First-principles data

Compound & Symmetry & Case & Method & Remark & Result & experiment \\
\hline
Hf3TaCu4 intermetallic & P4/mmm, tetragonal & - & DFT (PBEsol) & doubtful & unit-cell edge length c 12.53 angstrom & - \\
Pt5SSe8Te & P3m1, trigonal & +2.25% biaxial strain in the (0001) plane, other dimensions held & rev-vdW-DF2 & - & N(E) within ~0.4 eV of EF 0.317 states/eV per atom; strain energy Es 14.22 meV/atom; average in-plane normal stress (+ tensile, − compressive) 4.759 GPa & - \\
YSc2BN4 & Pmmm, orthorhombic & - & PET-OMat-S (machine-learned potential) & without LO-TO splitting & highest optical phonon frequency at Γ 714 cm^-1 & - \\
uranium ruthenium boride URuB4 & Cmmm, orthorhombic & +1% uniaxial strain along [001] & DFT (PBEsol) & - & V/N 9.9 Å3/atom & - \\
LaGa2 intermetallic & P6/mmm, hexagonal & +2% uniaxial strain along [1-100] & HISS & - & calculated energy band gap 0.00 eV & unstrained LaGa2 (P6/mmm): band gap = 0 eV (a metal, no gap) \\
CoNi3Cu4 intermetallic & P-4m2, tetragonal & - & DFT (PBEsol) & - & calculated energy band gap 0.00 eV & - \\
palladium platinum silicide PdPtSi2 & P4mm, tetragonal & +1% uniaxial strain along [100], other dimensions held & DFT (r2SCAN) & - & N(E) within ~0.2 eV of EF 0.184 states/eV per atom; mean Fermi velocity ⟨vF⟩ 7.603 10⁵ m/s; strain energy Es 0.965 meV/atom; tension-positive uniaxial stress 2.078 GPa & - \\
Ta3Pb intermetallic & I-42m, tetragonal & - & DFT (r2SCAN) & - & N(E) within ~0.4 eV of EF 0.527 states/eV per atom; Hill shear modulus 47.10 GPa; Hill Young's modulus EH 127.9 GPa; isotropic Poisson ratio (VRH) 0.358; polycrystalline longitudinal sound velocity 3.701 km s⁻¹; aggregate shear-wave velocity VS 1.741 km s⁻¹ & - \\
wolframite InTaO4 & P2/c & -0.5% biaxial strain in the (001) plane & DFT (LDA) & - & calculated energy band gap 3.48 eV & - \\
niobium tin oxide NbSnO4 & Cmmm, orthorhombic & - & DFT (r2SCAN) & - & formation energy per atom -2.33 eV per atom & - \\
Pb5MgSe3Te3 & P3m1 & -3% biaxial strain in the (11-20) plane & PET-OMat-S (machine-learned potential) & - & V/N 30.2 Å3/atom & - \\
gold cadmium indium selenide AuCd2InSe4 & Cm, monoclinic & - & rSCAN & doubtful: it includes the strain energy of another functional's geometry & formation energy per atom -0.55 eV per atom & - \\
dibarium ferrite (Ba2Fe2O5) & P4/mmm, tetragonal & spins up-up-down-down & DFT (PBEsol) & - & average distance from each atom to its closest neighbor 2.105 angstrom & - \\
monoclinic gadolinium orthoniobate & - & - & DFT (PBEsol) & - & calculated energy band gap 3.30 eV & band gap = 4.93 eV (monoclinic fergusonite, powder, UV-vis diffuse reflectance) \\
TlAsP2Se6 & P21, monoclinic & - & hybrid DFT (HSE06) & - & calculated direct gap Eg,dir 1.884 eV & - \\
Rb2TeSeS4 & P1, triclinic & +2.4% uniaxial strain along [001], other dimensions held & r2SCAN+D3(BJ)-ATM & - & me* 0.79 m_0 & - \\
Hf2WPt intermetallic & P4/mmm, tetragonal & - & DFT (PBEsol) & without LO-TO splitting & highest optical phonon frequency at Γ 179 cm^-1 & - \\
TaZnAl2 intermetallic & P4/mmm, tetragonal & - & HSE12s & - & polycrystalline longitudinal sound velocity 5.561 km s⁻¹; aggregate shear-wave velocity VS 3.256 km s⁻¹; ΘD (elastic) 432.0 K & - \\
Cu2AlBS4 & Fmm2, orthorhombic & - & SevenNet-0 (machine-learned potential) & - & E − E(I-4 ordering) 19.27 meV/atom & - \\
ilmenite-type lithium metaniobate & - & +2.25% uniaxial strain along [1-100], other dimensions held & RS-DDH & - & calculated energy band gap 6.10 eV & unstrained LiNbO3 (R3c): band gap = 4.0 eV (approximate value) \\
Y4RuNi3 intermetallic & I4/mmm, tetragonal & +1.5% biaxial strain in the (001) plane, other dimensions held & DFT (r2SCAN) & - & average distance from each atom to its closest neighbor 2.942 angstrom; minimum distance from Ni to its nearest neighbors 2.934 angstrom; distance from nickel to the furthest atom in its first coordination sphere 2.970 angstrom & - \\
W3Se4Te2 & Cm, monoclinic & at 4.5 GPa & DFT (LDA) & - & N(E) within ~0.2 eV of EF 0.450 states/eV per atom & - \\
Nb2Fe2In intermetallic & P4/mbm, tetragonal & - & MACE-MPA-0 (machine-learned potential) & - & stiffness matrix element C44 76.07 GPa; isotropic Poisson ratio (VRH) 0.315; polycrystalline longitudinal sound velocity 5.011 km s⁻¹; aggregate shear-wave velocity VS 2.604 km s⁻¹; ΘD (elastic) 348.0 K & - \\
ZnI2 & - & sheet & HSE06@PBE & - & valence band maximum below the vacuum level 6.56 eV & - \\
ordered SiS0.5Se1.5 & Cm, monoclinic & - & rVV10 & - & V/N 27.3 Å3/atom & - \\
Li9Mg2CoO3 & P-3m1 & - & DFT (PBEsol) & - & formation energy per atom -0.70 eV per atom & - \\
As2S2Se & R-3m, rhombohedral & - & DFT (LDA) & doubtful: it includes the strain energy of another functional's geometry & formation energy per atom -0.18 eV per atom & - \\
4Hb-tantalum disulphide & P63/mmc, hexagonal & +1.5% uniaxial strain along [1-100] & r2SCAN+D3(BJ) & - & N(E) within ~0.4 eV of EF 0.512 states/eV per atom; strain energy Es 2.447 meV/atom; tension-positive uniaxial stress 2.677 GPa & - \\
CrIrPd6 intermetallic & P4/mmm, tetragonal & - & DFT (PBEsol) & doubtful & V/N 14.3 Å3/atom & - \\
TiCuFeAl intermetallic & F-43m, cubic & - & PET-OMat-S (machine-learned potential) & - & lowest Γ-point phonon frequency excluding acoustic modes (imaginary reported as negative) 165.7 cm^-1 & - \\
niobium(II) sulfide (NbS) & P-6m2, hexagonal & +1% biaxial strain in the (10-10) plane & hybrid DFT (HSE06) & - & V/N 15.4 Å3/atom & unstrained NbS (P-6m2): volume = 15.55 Å³/atom (diffraction) \\
TiW2MoCo8 intermetallic & P3m1, trigonal & - & v2-sregTM & - & N(E) within ~0.4 eV of EF 1.396 states/eV per atom; spin polarization around the Fermi energy -18.13 %; largest on-site spin moment 1.466 μB & - \\